First-principles data

Calculations on an isolated sheet of AlGa3Se2S2 with DFT (PBE) (remark: doubtful) yield an IP of 5.8 eV.

With WC, we obtain for La3NbO7 (Cmcm) (remark: doubtful: it includes the strain energy of another functional's geometry) a formation energy of -3.4 eV/atom.

Calculations on PbSn4SeTe4 (I4/mmm, no. 139) with DFT (PBEsol) yield a G_VRH of 27.75 GPa, an aggregate Young's modulus Y (VRH) of 69.83 GPa, a second-order elastic constant C11 of 83.64 GPa, a second-order elastic constant C12 of 56.00 GPa and a second-order elastic constant C13 of 5.36 GPa.

Calculations on the PtNiSi2 (010) surface (Pmc21, no. 26) (slab thickness = 17.2 Å) with DFT-LDA yield a DOS within ~0.2 eV of E_F of 0.416 states/eV per atom.

Calculations on a neutral S vacancy (VS) in spinel Ni3S4 (supercell size: 28 atoms, chemical potential limit: Ni-rich) with PET-OMat-S (machine-learned potential) yield a formation energy of 0.7 eV.

With DFT (PBEsol), we obtain for Li2MgMnPd4 (R-3m) a DOS within ~0.4 eV of E_F of 0.266 states/eV per atom, a spin polarisation near the Fermi level of -5.24 % and a max. atomic spin moment m_s of 3.827 Bohr magnetons.

Calculations on the cubic BSb (110) surface (slab thickness = 5.5 Å) with RPBE yield an E_surf of 1.1 J/m2.

Calculations on a neutral Si vacancy (VSi) (9-fold site) in NbReSi (P31m, no. 157) (27-atom supercell) with LAK yield a DOS within ~0.4 eV of E_F of 0.395 states/eV per atom.

Calculations on TiVO4 (I-4m2, no. 119) with DFT (PBEsol) yield a mean atomic volume of 11 Å³/atom.

Calculations on the B4 MgSe (11-20) surface (slab thickness = 4.2 Å) with DFT (PBEsol) yield an electron affinity (EA) of 3.3 eV.

Calculations on the orthorhombic ZnAs (001) surface (slab thickness = 7.6 Å) with PBE+D3 (remark: doubtful: it includes the strain energy of another functional's geometry) yield an E_surf of 0.7 J/m2.

With r2SCAN meta-GGA, we obtain for a neutral Si vacancy (site 3 of 8) in HfTi7Si8 (Pm) (32-atom cell, from the pure elements) a formation energy of 2.6 eV.

With r2SCAN meta-GGA, we obtain for AgTlI2 (I4/mcm, no. 140) a calculated bandgap energy of 1.6 eV.

With DFT (PBE), we obtain for the thortveitite-type In2Ge2O7 (110) surface (slab thickness = 15.7 Å) an IP of 7.2 eV.

With HSE06@PBE, we obtain for the (001) surface of CsI3 (Pnma) (5.0 Å film) an electron affinity (EA) of 3.7 eV.

Calculations on YZrCl2 (R3m, no. 160) with DFT-LDA yield a mean atomic volume of 23 Å³/atom.

Calculations on the Fe2O3 (10-11) surface (R-3c, no. 167) (slab thickness = 7.8 Å) with DFT (PBEsol) yield an E_surf of 1.6 J/m2. Experiment gives Fe2O3 (haematite, R-3c) a mean surface energy of 1.357 J/m² (surface free energy in vacuo).

With DFT (PBEsol), we obtain for the Ru (10-10) surface (slab thickness = 11.8 Å) a DOS within ~0.2 eV of E_F of 1.208 states/eV per atom.

Calculations on an isolated sheet of SnGeSe2 (P21/m, no. 11) (2-layer) with r²SCAN+rVV10 yield a calculated bandgap energy of 0.9 eV.

Calculations on As substituting for Se in Sn2S3Se (Ima2) (1 in 4) with DFT-LDA yield a calculated energy separation between the highest filled and lowest empty states of 0.000 eV.

Calculations on the (100) surface of In3NAs2 (I-4m2) (4.1 Å film) with DFT (PBE) (remark: doubtful: it includes the strain energy of another functional's geometry) yield an E_surf of 0.4 J/m2.

With PBEsol+D3(BJ), we obtain for the In3GaN4 (010) surface (Cm, no. 8) (slab thickness = 3.4 Å) an electron affinity (EA) of 3.9 eV.

Calculations on the ThGaSi (100) surface (I-4m2, no. 119) (slab thickness = 6.2 Å) with r²SCAN+D3(BJ)-ATM yield a DOS within ~0.2 eV of E_F of 0.538 states/eV per atom.

Calculations on a neutral Cd antisite on the Mg site (CdMg) in MgCdZnO3 (P-3m1, no. 164) (48 atoms per supercell, pure elements as reference) with DFT-LDA (remark: doubtful: it includes the strain energy of another functional's geometry) yield a formation energy of 3.5 eV.

With DFT (PBEsol), we obtain for the CuIn2PS2 (100) surface (I-4m2, no. 119) (slab thickness = 6.0 Å) a calculated bandgap energy of 0.0 eV.

With DFT (PBE), we obtain for Pd a mean atomic volume of 15 Å³/atom. Measurements on it find a volume of 14.75 Å³/atom (diffraction).

With PET-MAD-S 1.6 (machine-learned potential), we obtain for Au3Al2GaTe6 (Cm, no. 8) a polycrystalline shear wave velocity of 1.476 km s⁻¹ and a Debye characteristic temperature from elastic data of 158.0 K.

Calculations on a neutral Pt vacancy (VPt) (next to 7 Ni, 1 Pt and 5 Si) in Pt2Ni6GeSi3 (Pm, no. 6) (24-atom supercell) with DFT (PBEsol) yield an average outward breathing displacement of the defect's nearest neighbours of -0.064 Å and a greatest distance moved by any host atom of 0.297 Å.

With WC, we obtain for Ca2N (R-3m, no. 166) a DOS within ~0.2 eV of E_F of 0.301 states/eV per atom and an average Fermi velocity of 4.610 10⁵ m/s.

With DFT (PBE), we obtain for an isolated sheet of AsSbSTe2 (at an in-plane biaxial strain of +1.6%) (remark: doubtful) an electron affinity (EA) of 4.8 eV.

Calculations on the Al5As4Sb (11-20) surface (R3m, no. 160) (slab thickness = 6.1 Å) with revPBE+D3(BJ) (remark: doubtful: it includes the strain energy of another functional's geometry) yield an E_surf of 1.0 J/m2.

With r²SCAN+D3(BJ), we obtain for a sheet of LiOH (P4/nmm) (2 layers) an IP of 5.3 eV.